PtCu (P4mm), -4.5% [100] uniaxial strain by DFT-PBEsol -> electronic DOS in a window of about ±0.2 eV centered on the Fermi energy 0.726 states/eV per atom
Ba2TiNbS6 (P-3m1), -1.6% [1-100] uniaxial strain by DFT-PBE (remark: doubtful) -> electronic DOS in a window of about ±0.2 eV centered on the Fermi energy 0.109 states/eV per atom
PtIn2 (Fm-3m) by DFT-PBEsol -> electronic DOS in a window of about ±0.2 eV centered on the Fermi energy 0.376 states/eV per atom, mean carrier speed at the Fermi energy 11.50 10⁵ m/s, shear modulus (VRH average) 30.66 GPa, VRH Young's modulus 84.14 GPa, elastic tensor component C11 147.0 GPa, elastic tensor component C12 91.18 GPa
PtLiSb3 (I4mm), on the lattice of PtZnSb3 by r2SCAN+SOC -> electronic DOS in a window of about ±0.2 eV centered on the Fermi energy 0.497 states/eV per atom
Ag2CuSn (Pmm2), -0.5% uniaxial strain along [001] by DFT-PBEsol -> electronic DOS in a window of about ±0.2 eV centered on the Fermi energy 0.264 states/eV per atom, strain energy E_s 0.107 meV atom⁻¹, uniaxial stress (tension positive) -0.354 GPa
NbTaS2Se2 (P3m1), +3% biaxial strain in the (0001) plane, other dimensions held by DFT-r2SCAN -> electronic DOS in a window of about ±0.2 eV centered on the Fermi energy 0.849 states/eV per atom
CuZr (Cm) by DFT-r2SCAN -> electronic DOS in a window of about ±0.2 eV centered on the Fermi energy 0.902 states/eV per atom
BiCoS3 (P4mm), +1% [001] uniaxial strain by DFT-PBE -> electronic DOS in a window of about ±0.2 eV centered on the Fermi energy 0.776 states/eV per atom
CoNiSi4 (P4/mmm), at 1.5 gigapascals by DFT (LDA) -> electronic DOS in a window of about ±0.2 eV centered on the Fermi energy 0.177 states/eV per atom
TiSTe, sheet, -2% equibiaxial in-plane strain by RPBE -> electronic DOS in a window of about ±0.2 eV centered on the Fermi energy 0.446 states/eV per atom, strain energy E_s 8.594 meV atom⁻¹, average in-plane stress σ_2D (+ tensile, − compressive) -1.438 N/m
Fe2Pt3Ni3 (Pmmm) by DFT-r2SCAN -> electronic DOS in a window of about ±0.2 eV centered on the Fermi energy 0.581 states/eV per atom, spin polarization P close to the Fermi level -55.72 %, maximum atom-resolved spin moment 3.352 Bohr magnetons
Cr2NF2Cl (Pmmm) by DFT-PBE -> electronic DOS in a window of about ±0.2 eV centered on the Fermi energy 0.326 states/eV per atom, spin polarization P close to the Fermi level 58.92 %, maximum atom-resolved spin moment 2.509 Bohr magnetons
Ac2ZnSn (Fm-3m), (001) in-plane biaxial strain of -1% by DFT-r2SCAN -> electronic DOS in a window of about ±0.2 eV centered on the Fermi energy 0.782 states/eV per atom, mean carrier speed at the Fermi energy 3.949 10⁵ m/s, strain energy E_s 0.972 meV atom⁻¹, mean in-plane stress σ_∥ (positive = tensile) -0.469 GPa
hexagonal nickel(II) selenide (P63/mmc), at 2.5 gigapascals by WC -> electronic DOS in a window of about ±0.2 eV centered on the Fermi energy 0.632 states/eV per atom, mean carrier speed at the Fermi energy 4.166 10⁵ m/s
manganese aluminium boride MAB phase by DFT-PBE -> electronic DOS in a window of about ±0.2 eV centered on the Fermi energy 0.507 states/eV per atom, spin polarization P close to the Fermi level 30.63 %, maximum atom-resolved spin moment 0.413 Bohr magnetons [measured: ordered moment 0.71 μB (for Mn, 1.6 K, neutron powder diffraction)]
Mn2Ni4ZnGe (C2/m), +2.4% [001] uniaxial strain by SCAN -> electronic DOS in a window of about ±0.2 eV centered on the Fermi energy 0.390 states/eV per atom, spin polarization P close to the Fermi level -0.35 %, maximum atom-resolved spin moment 3.639 Bohr magnetons
PTaC2 (P63mc) by PBE+D3(BJ) -> electronic DOS in a window of about ±0.2 eV centered on the Fermi energy 0.697 states/eV per atom
LaCrGe3 (P63/mmc), (10-10) in-plane biaxial strain of +3% by DFT-PBEsol -> electronic DOS in a window of about ±0.2 eV centered on the Fermi energy 0.426 states/eV per atom, spin polarization P close to the Fermi level -41.79 %, maximum atom-resolved spin moment 1.454 Bohr magnetons, strain energy E_s 20.61 meV atom⁻¹, mean in-plane stress σ_∥ (positive = tensile) 5.757 GPa [measured: unstrained LaCrGe3 (P63/mmc): ordered moment 1.22 μB (for Cr, by neutron diffraction)]
body-centered cubic metallic lithium by DFT-PBE -> electronic DOS in a window of about ±0.2 eV centered on the Fermi energy 0.479 states/eV per atom, mean carrier speed at the Fermi energy 8.401 10⁵ m/s, unscreened plasma energy averaged over polarisation directions 6.717 eV, direction-averaged resistivity scaling figure of merit (ρ_0λ) 9.437 10⁻¹⁶ Ω m² [measured: plasma energy 6.4 eV (by fitting optical data)]
TaMoN (P3m1), at the lattice parameters of HfMoN by DFT-PBEsol -> electronic DOS in a window of about ±0.2 eV centered on the Fermi energy 0.661 states/eV per atom, mean carrier speed at the Fermi energy 5.123 10⁵ m/s, unscreened plasma energy averaged over polarisation directions 6.143 eV, ħω_p,ab 5.948 eV, direction-averaged resistivity scaling figure of merit (ρ_0λ) 7.434 10⁻¹⁶ Ω m², basal-plane resistivity scaling figure of merit (ρ_0λ) 7.802 10⁻¹⁶ Ω m²
diindium tritelluride (In2Te3), sheet by PBE+D4 -> electronic DOS in a window of about ±0.2 eV centered on the Fermi energy 0.401 states/eV per atom
Li2Br3 (R-3c) by DFT (LDA) -> electronic DOS in a window of about ±0.2 eV centered on the Fermi energy 1.040 states/eV per atom
Pt3Ga (Pm-3m), at the lattice parameters of Fe3Ga by AM05 -> electronic DOS in a window of about ±0.2 eV centered on the Fermi energy 0.393 states/eV per atom, mean carrier speed at the Fermi energy 4.975 10⁵ m/s
NaMoO2 (R-3m), +2.4% biaxial strain in the (0001) plane by WC -> electronic DOS in a window of about ±0.2 eV centered on the Fermi energy 0.304 states/eV per atom, mean carrier speed at the Fermi energy 5.985 10⁵ m/s
TlAg3O2 (R-3m), at 7.5 gigapascals by DFT (LDA) -> electronic DOS in a window of about ±0.2 eV centered on the Fermi energy 0.054 states/eV per atom
ordered In0.5Al0.5As0.5Sb0.5 (R3m) by DFT-PBE (remark: doubtful) -> electronic DOS in a window of about ±0.2 eV centered on the Fermi energy 0.034 states/eV per atom
Sr2NbTiO6 (P4/mmm), -2% uniaxial strain along [001] by optB86b-vdW -> electronic DOS in a window of about ±0.2 eV centered on the Fermi energy 0.207 states/eV per atom
B2 W0.5Mo0.5 (Pm-3m), -1.5% [111] uniaxial strain by DFT (LDA) -> electronic DOS in a window of about ±0.2 eV centered on the Fermi energy 0.532 states/eV per atom, strain energy E_s 3.890 meV atom⁻¹, uniaxial stress (tension positive) -5.446 GPa
PtSSe (P-6m2), at the lattice parameters of MoSSe by PBE+D3(BJ) -> electronic DOS in a window of about ±0.2 eV centered on the Fermi energy 0.717 states/eV per atom
BiSbS3 (Immm), at 2 GPa by DFT (LDA) (remark: doubtful: it relaxed to a cell whose proportions differ from the given one's by over 8%) -> electronic DOS in a window of about ±0.2 eV centered on the Fermi energy 0.392 states/eV per atom
ordered Sn0.5Ge0.5 (P63/mmc) by DFT-r2SCAN (remark: doubtful) -> electronic DOS in a window of about ±0.2 eV centered on the Fermi energy 0.442 states/eV per atom
Fe2CuNi5 (Pmmm), (001) in-plane biaxial strain of -0.5% by DFT-PBE -> electronic DOS in a window of about ±0.2 eV centered on the Fermi energy 0.757 states/eV per atom, spin polarization P close to the Fermi level -54.20 %, maximum atom-resolved spin moment 2.911 Bohr magnetons, strain energy E_s 0.403 meV atom⁻¹, mean in-plane stress σ_∥ (positive = tensile) -1.164 GPa